DFT results

Calculations on Te substituting for I in NaI (Fm-3m) (1 in 16) with PBEsol yield a lattice parameter a of 6.393 angstrom, a mean dopant-site bond length (CN = 6) of 3.197 angstrom and a relative change in mean atomic volume of 0.072 %.
Calculations on an ultrathin sheet of ordered GaTe0.5Se0.5 (P63mc, hexagonal) (2-layer stack) with HSE06@PBE (remark: doubtful) yield an IP of 5.85 eV.
With PBE, we obtain for Ga4SbAs3 (P-43m) a Voigt–Reuss–Hill shear modulus of 35.16 GPa, a VRH Young's modulus of 86.96 GPa, a mixing energy relative to GaSb and GaAs in the F-43m structure of 24.55 meV/atom, a Poisson's ratio (Voigt–Reuss–Hill average) of 0.237, a Vickers hardness (empirical model) of 5.309 GPa and a polycrystalline P-wave velocity of 4.454 km/s.
With r2SCAN, we obtain for tungsten diarsenide (C2/m, monoclinic) a N(E) within ~0.2 eV of EF of 0.378 states/eV per atom.
With PBE, we obtain for TiIrO3 (R3c) an atomic volume of 11.0 A^3/atom.
With MACE-MPA-0 (machine-learned potential), we obtain for the (001) face of Mg2Ag5 (C2/m, monoclinic) (6.6 Å thick film) a specific surface energy of 0.91 J/m².
Calculations on ordered W0.5Mo0.5 (Cmmm, orthorhombic) with PW91 yield a N(E) within ~0.2 eV of EF of 0.542 states/eV per atom and a mean Fermi speed of 7.772 10⁵ m/s.
With r2SCAN, we obtain for a V_S (q = 0) center (next to 1 Ga and 2 In) in ordered In0.5Ga0.5S (Pmn21, orthorhombic) (periodic cell with 32 atoms) a theoretical widest gap in the density of states around EF of 0.937 eV and a theoretical ε(lowest unoccupied) − ε(highest occupied) of 0.937 eV.
Calculations on a V_Nb (q = 0) center in Ti2NbN3 (Immm, orthorhombic) (periodic cell with 30 atoms) with PBE yield an average outward displacement of the defect's nearest neighbors of 0.023 angstrom and a maximum atomic displacement in the host lattice of 0.152 angstrom.
Calculations on a neutral C vacancy (next to 4 Si) in WSiC2 (P3m1) (under -0.5% of biaxial strain in the (0001) plane (on the ordered crystal's own axes), 32-atom cell, from the pure elements) with PET-OMAD-S (machine-learned potential) yield a formation energy of 1.76 eV.
With rev-vdW-DF2, we obtain for P substituting for Se (site 3 of 4) in PtSSe (P3m1) (1 in 12) a lattice parameter a of 3.678 angstrom, a c of 19.53 angstrom, a mean dopant-site bond length (CN = 3) of 2.383 angstrom and a relative change in mean atomic volume of -1.500 %.
Calculations on the (10-10) face of RuNiSi (P-62m, hexagonal) (17.3 Å thick film) with PET-OMat-S (machine-learned potential) yield a specific surface energy of 2.07 J/m².
With LDA, we obtain for TaMo2 (Fmmm, orthorhombic) a N(E) within ~0.2 eV of EF of 0.534 states/eV per atom and a mean Fermi speed of 7.380 10⁵ m/s.
Calculations on the (0001) face of WSn2 (P6222, hexagonal) (12.5 Å thick film) with PBE yield a specific surface energy of 0.83 J/m².
With rev-vdW-DF2, we obtain for Cr2F3Cl3 (R3, rhombohedral) a lattice parameter a of 5.600 angstrom, a c of 15.37 angstrom, a density of 3.191 g cm⁻³, an average nearest-neighbor distance of 2.103 angstrom and an average spacing between adjacent layers of 5.122 angstrom.
Calculations on the (0001) face of CaMg2Sb2 (P-3m1, trigonal) (7.6 Å thick film) with PBE yield an IP of 4.03 eV.
With PBE, we obtain for an ultrathin sheet of orthorhombic germanium monoselenide (3-layer stack) an electron affinity of 3.61 eV. Experiment gives GeSe (Pnma) an electron affinity of 4.27 eV (ionisation energy less the band gap).
With SevenNet-0+D3(BJ) (machine-learned potential), we obtain for a Se_N center in zinc-blende gallium(III) nitride (1 out of 16) an energy of substitution of 2.80 eV.
Calculations on the (10-10) face of Nb2CN (P-3m1, trigonal) (7.8 Å thick film) with SevenNet-l3i5 (machine-learned potential) yield a specific surface energy of 2.13 J/m².
Calculations on an ultrathin sheet of Mg2H2O3 (P-3m1, trigonal) (2-layer stack) with PBE+D3(BJ) yield an IP of 3.79 eV.
Calculations on the (11-20) face of TiCuAl3 (P3m1, trigonal) (4.2 Å thick film) with PBEsol yield an average nearest-neighbor distance of 2.553 angstrom, a slab thickness d between the centres of the outermost atoms of 2.422 angstrom and a smallest interatomic separation of 2.504 angstrom.
Calculations on MgCdZn2O4 (P3m1) with PBEsol yield an atomic volume of 12.8 A^3/atom.
With PBE, we obtain for the (110) surface of L10 NiPt (P4/mmm) (9.6 Å film) an average nearest-neighbor distance of 2.601 angstrom, a slab thickness d between the centres of the outermost atoms of 7.633 angstrom and a smallest interatomic separation of 2.581 angstrom.
With TPSS, we obtain for the (001) surface of PtPdSe2S2 (P21/c) (5.6 Å film) an electron affinity of 4.23 eV.